Simulation summary

ScRh2Si2 (I4/mmm, no. 139) / r2SCAN meta-GGA / electrical resistivity at 300 K 18.1 μΩ cm
MgIn2HfO6 (R3, no. 146), -1.5% [11-20] uniaxial strain / SevenNet-l3i5 (machine-learned potential) / strain energy per atom 1.546 meV per atom / uniaxial normal stress (compression negative) -2.614 GPa
TiAl3 (Pmmm, no. 47), at the lattice parameters of NiAl3 / rev-vdW-DF2 / density of electronic states g(E) within roughly 0.2 eV on either side of the Fermi level 0.525 states/eV per atom / ⟨v_F⟩ 3.352 10⁵ m/s
SrBaAgBi (F-43m, no. 216), at the lattice parameters of SrCaAgBi / vdW-DF3-opt1 (remark: doubtful) / density of electronic states g(E) within roughly 0.2 eV on either side of the Fermi level 0.070 states/eV per atom
MgZn2O3 (P-4m2) / evGW0@PBEsol / calculated bandgap energy 3.24 eV [experiment: MgZn2O3 (alloy, P63mc): band gap 3.99 eV (film, optical transmission)]
MgWRh2 (P4/mmm) / HSE06 hybrid DFT (remark: doubtful: it includes the strain energy of another functional's geometry) / E_form -0.41 eV per atom
Be3ZnO4 (I-42m, no. 121) / HSE06+BSE / index of refraction n at a wavelength of 589 nm accounting for electron-hole attraction 1.810
InGaAl4P2Sb4 (Cm, no. 8) / HSE06 hybrid DFT / E_form -0.35 eV per atom